Nb5Si3 (I4/mcm) by LDA -> energy of formation -0.72 eV per atom [experiment: formation enthalpy = -516.8 kJ/mol (powder, 298 K, direct synthesis calorimetry)]
zinc-blende InSb by LAK -> isotropic shear modulus 22.0 GPa, isotropic Young's modulus 55.1 GPa, isotropic Poisson's ratio 0.253, elastic constant C11 56.6 GPa, elastic constant C12 27.4 GPa, elastic constant C13 27.4 GPa [experiment: shear modulus = 22.1 GPa (isotropic average of measured elastic constants), Young's modulus = 61.9 GPa (zincblende, isotropic polycrystal average), Poisson's ratio = 0.27 (sphalerite), C11 = 69.18 GPa (sphalerite, single crystal, extrapolated to 0 K), C12 = 36.7 GPa (single crystal, 298 K, adiabatic)]
NaBH4 (P4_2/nmc) by MS2 -> volume 8.8 Å³ per atom
Tl2O (R-3m) by HSE06, corrected for spin-orbit coupling -> energy of formation -0.41 eV per atom [experiment: formation enthalpy = -42.7 kcal/mol (298 K)]
Gd2CuO4 (I4/mmm) by r²SCAN0 -> volume 12.7 Å³ per atom [experiment: volume = 12.75 Å³/atom (diffraction)]
clinopyroxene CrLiGe2O6 (P2_1/c) by r2SCAN -> lattice constant a 9.547 Å, lattice constant b 8.738 Å, lattice constant c 5.349 Å, cell angle β 103.03 degrees [experiment: a = 9.792, b = 8.715, c = 5.335 Å (monoclinic pyroxene, low-temperature, 2 K, neutron powder diffraction, on the paper's own axes)]
rock-salt ThN (Fm-3m) by PBE -> lattice constant a 5.176 Å [experiment: a = 5.159 Å (NaCl type, 298 K, melted in 1.5 atm N2, purest sample, Debye-Scherrer X-ray diffraction)]
ZnBr2 (I41/acd) by r²SCAN+D3 -> lattice constant a 11.289 Å, lattice constant c 21.822 Å [experiment: a = 11.434, c = 21.8 Å]
AlB2-type HoB2 by RPBE -> volume 12.2 Å³ per atom [experiment: volume = 11.85 Å³/atom (diffraction)]
Ga3Sc5 (P6_3/mcm) by HSE06 -> lattice constant a 8.092 Å, lattice constant c 5.981 Å [experiment: a = 8.067, c = 6.036 Å (Si3Mn5 type)]
antifluorite PbMg2 by r²SCAN+D3 -> calculated band gap 0.26 eV
hexagonal Sc3In (P63/mmc) by HSEsol -> lattice constant a 6.336 Å, lattice constant c 5.187 Å [experiment: a = 6.42, c = 5.18 Å (X-ray diffraction)]